DFT results

Ag2CeAs2 [P-3m1] (-1% biaxial strain in the (10-10) plane) was studied in LDA, where its computed energy gap equals 0.37 eV.
Within PBEsol, FeSeS [Pmn2_1] ((100)-plane biaxial strain: -1.2%) is found to have a ΔE vs. the undeformed cell of 4.729 meV/atom and a mean in-plane stress σ∥ (positive = tensile) of -4.219 GPa.
Within PET-OMAD-S (machine-learned potential), Ir2CoNi5Si8 [Pm] is found to have a volume of 12.4 Å³ per atom.
SnO2 [P4_2/nmc] was studied in HSE03, where its computed energy gap equals 2.19 eV. Experiment gives SnO2 (P42/mnm) a band gap of 3.6 eV (n-type).
Within PBEsol, GaAlS3 [Cc] ((001)-plane biaxial strain: -0.75%) (remark: doubtful) is found to have a harmonic mean of the directional hole effective masses of 0.864 m_0.
Within PBEsol, CuSn4 [Ccce] is found to have an average DOS within approximately ±0.2 eV of the Fermi level of 0.429 states/eV per atom.
Within PBE+U, K2NiO2 [I4/mmm] is found to have a volume of 20.5 Å³ per atom. In the lab, it shows a volume of 20.06 Å³/atom (diffraction).
HfMoCN [P3m1] was studied in PBE, where its average DOS within approximately ±0.2 eV of the Fermi level equals 0.351 states/eV per atom and its average band velocity magnitude at EF equals 3.973 10⁵ m/s.